Calculated properties

When CsGdCdSe$_{3}$ (Cmcm) is calculated with rev-vdW-DF2, the E$_{form}$ is -1.40 eV per atom. When strontium yttrium niobate (P2$_{1}$/c) is calculated with HSEsol, the E$_{form}$ is -3.30 eV per atom. When α-Bi$_{2}$O$_{2}$(SeO$_{3}$) (Aem2) is calculated with r2SCAN+D4, the E$_{form}$ is -1.25 eV per atom. Measurements on it find a formation enthalpy of -884.5 kJ/mol (polycrystal, 298.15 K, decomposition equilibrium). When normal spinel magnesium aluminate is calculated with r2SCAN+D4, the E$_{form}$ is -3.31 eV per atom. Experiment gives it a formation enthalpy of -2299.1 kJ/mol (298.15 K, oxide melt solution calorimetry). We ran HSE06 on monoclinic molybdenum dioxide and found that its E$_{form}$ is -1.91 eV per atom. When MoO2 (P21/c) is measured, the formation enthalpy is -588.7 kJ/mol (298 K). When Ba$_{2}$ZnV$_{2}$O$_{8}$ (P2$_{1}$/c) is calculated with vdW-DF3-opt2, the E$_{form}$ is -2.79 eV per atom. When MgNi3C (Pm-3m) is calculated with BEEF-vdW, the E$_{form}$ is -0.10 eV per atom. When orthorhombic germanium disulfide is calculated with revPBE (remark: it relaxed far from the starting structure), the E$_{form}$ is -0.32 eV per atom. Measurements on GeS2 (P21/c) find a formation enthalpy of -125 kJ/mol (at 298 K, by fluorine bomb calorimetry). When hexagonal LaBr3 (P63/m) is calculated with r2SCAN, the E$_{form}$ is -2.30 eV per atom. In the lab, it shows a formation enthalpy of -904.3 kJ/mol (298.15 K, quoted from Cordfunke and Konings' critical assessment). We ran HSE06 on Sc$_{5}$Ga$_{3}$ (P6$_{3}$/mcm) and found that its E$_{form}$ is -0.58 eV per atom. As measured, Sc5Ga3 (P63/mcm) has a formation enthalpy of -475 kJ/mol (give or take 0.021, by high-temperature direct synthesis calorimetry). When KPb2Cl5 (P21/c) is calculated with LAK, the E$_{form}$ is -1.78 eV per atom. We ran HSE06 on orthorhombic platinum silicide and found that its E$_{form}$ is -0.78 eV per atom. As measured, it has a formation enthalpy of -120 kJ/mol (298.15 K).